First-principles data

At the PET-OMat-S (machine-learned potential) level, UCo₂Pt₂Sn [P4̄m2] (2:2 superlattice) shows a volume of 16.6 Å³/atom.
According to SevenNet-0 (machine-learned potential), NaInAs [C2/m] has a volume of 27.8 Å³/atom.
According to hybrid DFT (HSE06), Ba₂ScBiN₆ [P4/mmm] (2:2 superlattice) has a volume of 16.0 Å³/atom.
According to DFT (PBEsol), ZrNi₂SiGe [P4/mmm] (2:2 superlattice) has a volume of 13.9 Å³/atom.
According to DFT (PBEsol), C54 TiSi₂ has a volume of 13.8 Å³/atom. Experiment gives TiSi2 (Fddd) a volume of 14.14 Å³/atom (diffraction).
At the DFT (PBEsol) level, A15 Ta₃Ge shows a volume of 16.8 Å³/atom.
At the DFT (PBEsol) level, YLu [P-3m1] (4 + 4 superlattice) shows a volume of 29.3 Å³/atom.
According to SCAN+rVV10, cubic perovskite BaNbO₃ has a volume of 13.7 Å³/atom. As measured, it has a volume of 13.18 Å³/atom (diffraction).